First-principles data

With MS1, we obtain for MnIr2 [Cmcm, No. 63] (remark: not the ground state; doubtful) a calculated band gap Eg of 0.0 eV.
Calculations on half-Heusler MgCuSb (+1.5% (001) biaxial strain) with PBEsol+D3(BJ) yield a calculated band gap Eg of 0.0 eV.
Calculations on Cd4Mg3S2Se5 [R3m, No. 160] (+2.4% (11-20) biaxial strain) with HSE yield an atomic volume of 22 A^3/atom.
With HSE, we obtain for Cu2C3S3 [P-1, No. 2] (external pressure of 9 GPa) a calculated band gap Eg of 0.0 eV.
With r2SCAN+rVV10, we obtain for CdSnO2 [Pmn21, No. 31] (+1.5% strain along [010], no Poisson relaxation) a strain energy of 0.267 meV per atom and a uniaxial normal stress (compression negative) of 0.655 GPa.
With HSE, we obtain for ordered inverse spinel zinc orthotitanate (-1.5% (001) biaxial strain) an atomic volume of 11 A^3/atom. Measurements on unstrained Zn2TiO4 (P4322) find a volume of 10.81 Å³/atom (diffraction).
Calculations on Ag4SnSiS6 [Cm] with GGA-PBEsol yield a ΔEf of -0.3 eV per atom.
With DFT-LDA, we obtain for C6H4Br2S [P21/c, No. 14] (external pressure of 1.5 GPa) (remark: doubtful) an electron effective mass of 4.81 m₀.
With GGA-PBEsol, we obtain for GaAl4P5 [I-4m2] (remark: without LO-TO splitting) a highest optical phonon frequency at Γ of 474 cm-1.
Calculations on YTi2As3 [I4/mmm] with SevenNet-l3i5 (machine-learned potential) yield a ΔEf of -1.0 eV per atom.
Calculations on Sr2Cu2O5 [Pbam, No. 55] (uniaxial strain ε = -1% along [001]) with r²SCAN yield a density of states within about 0.4 eV of the Fermi energy of 0.419 states/eV per atom, a strain energy of 0.461 meV per atom and a uniaxial normal stress (compression negative) of -1.636 GPa.
Calculations on LuMn2Sn2 [I4/mmm, No. 139] with HISS (remark: not the ground state) yield a magnetic moment per atom of 0.0 μB/atom.
With HSE06+D3(BJ), we obtain for C4H10Se [P21, No. 4] (external pressure of 3 GPa) a calculated band gap Eg of 4.5 eV.
Calculations on Pb3CdS2Se2 [R3m, No. 160] with GGA-PBEsol yield an electron effective mass of 0.14 m₀.
With PBEsol+DMFT, we obtain for ScCo2Ga [Cmcm, No. 63] a highest long-lived on-site d-electron moment in the paramagnetic (PM) phase of 0.352 μB, an instantaneous d-shell moment (maximum over sites) of 1.454 μB and an effective mass enhancement of 1.658.
With r2SCAN+SOC, we obtain for TaNbMo12 [R-3] a calculated band gap Eg of 0.0 eV.
Calculations on W2VS4Te2 [P3m1, No. 156] with HSE06+D3(BJ) yield a maximum spin magnetic moment on a single atom of 0.934 μB.
Calculations on 21R-silicon carbide (external pressure of 6 GPa) with GGA-PBEsol yield an atomic volume of 10 A^3/atom. When SiC (P3m1) at ambient pressure is measured, the volume is 10.35 Å³/atom (diffraction).
Calculations on Sc2Ti2BiSb [Cmcm, No. 63] with GGA-PBEsol yield a polycrystalline longitudinal elastic wave velocity vl of 4.779 km s⁻¹, a transverse wave speed cT in a polycrystalline solid of 2.623 km s⁻¹ and a Debye temperature ΘD from the average sound velocity of 316.4 K.
Calculations on Pt3SeS3Te2 [P3m1, No. 156] (P3m1 ordering, 17% unlike pairs) with r2SCAN+D3(BJ) yield an atomic volume of 21 A^3/atom.
With GW (G₀W₀@LDA), we obtain for 2H-lead(II) iodide [P-3m1, No. 164] a calculated band gap Eg of 3.2 eV. Measurements on PbI2 (P-3m1) find a band gap of 2.3 eV (hexagonal, 300 K, direct).
Calculations on HfTi3CN2 [P1, No. 1] with r2SCAN+rVV10 yield a density of states within about 0.4 eV of the Fermi energy of 0.337 states/eV per atom.
Calculations on carbon diselenide [P42/mnm, No. 136] (under +2.25% shear between [110] and [001]) with HSEsol yield a calculated band gap Eg of 3.2 eV.
With DFT-LDA, we obtain for Y3As2Bi [P-3m1, No. 164] (P-3m1 ordering, 17% unlike pairs) a density of states within about 0.4 eV of the Fermi energy of 0.178 states/eV per atom.